* PbCo3 (Cmcm): DFT (r2SCAN) (remark: doubtful: it relaxed to a cell whose proportions differ from the given one's by over 8%) mean atomic volume 15 Å3/atom
* PtP (R-3m): PET-MAD-S 1.6 (machine-learned potential) mean atomic volume 16 Å3/atom
* Ge3SnSe2Te2 (P4mm), -1.6% uniaxial strain along [110]: mBEEF mean atomic volume 26 Å3/atom
* Co7Mn (Fm-3m), -1% biaxial strain in the (001) plane: MEAM (force field) mean atomic volume 11 Å3/atom
* AlZnCuSe3 (Cm): DFT (r2SCAN) mean atomic volume 22 Å3/atom
* NaLiSc2S4 (P3m1), -4.5% biaxial strain in the (0001) plane: DFT-PBEsol mean atomic volume 17 Å3/atom
* BaSi2 (P4332): WC mean atomic volume 25 Å3/atom [experimental value: BaSi2 (P-3m1): volume = 25.20 Å³/atom (diffraction)]
* LiS2 (Pa-3): PET-MAD-S 1.6 (machine-learned potential) mean atomic volume 19 Å3/atom
* AuCu3Pd (Cm): DFT (r2SCAN) mean atomic volume 14 Å3/atom
* Ta2NaKO6 (Amm2), at 2.5 GPa: DFT-PBEsol mean atomic volume 12 Å3/atom
* rhombohedral graphite (C): r2SCAN+rVV10 mean atomic volume 9 Å3/atom [experimental value: volume = 8.74 Å³/atom (diffraction)]
* C10H8Cl2F2N2Pt (P-1): r2SCAN+D3(BJ)-ATM+SOC mean atomic volume 12 Å3/atom [experimental value: volume = 11.95 Å³/atom (150 K, diffraction)]
* HfSSe (P6_3mc): rev-vdW-DF2 mean atomic volume 24 Å3/atom
* ordered RbI1.5Br0.5 (C2/m): DFT-PBEsol mean atomic volume 55 Å3/atom
* 4H-SnS2 (P6_3mc), -1% uniaxial strain along [11-20]: r2SCAN+D3(BJ) mean atomic volume 23 Å3/atom
* Pd3Rh2 (R-3m), at 2 GPa: SG4 mean atomic volume 14 Å3/atom
* C2HgN2O2 (Cmce): rev-vdW-DF2 mean atomic volume 15 Å3/atom
* W3Ti2Zr2N7 (R3m): DFT (r2SCAN) mean atomic volume 10 Å3/atom
* tetragonal GaAgS2, -1.6% biaxial strain in the (110) plane: DFT (r2SCAN) mean atomic volume 21 Å3/atom [experimental value: unstrained GaAgS2 (I-42d): volume = 21.30 Å³/atom (diffraction)]
* V3C (Pnma): hybrid DFT (HSE06) mean atomic volume 11 Å3/atom
* SrNa2Se2 (P-3m1), -1% biaxial strain in the (11-20) plane: PBEsol+D3(BJ) mean atomic volume 26 Å3/atom
* Ni3Sn (I4/mmm): DFT (r2SCAN) mean atomic volume 13 Å3/atom [experimental value: Ni3Sn (Fm-3m): volume = 13.37 Å³/atom (diffraction)]
* Sn4Zr4TiHf (P4/m): DFT (r2SCAN) mean atomic volume 22 Å3/atom
* Al6PdCuLa6Si4 (P-62m): DFT-PBEsol mean atomic volume 21 Å3/atom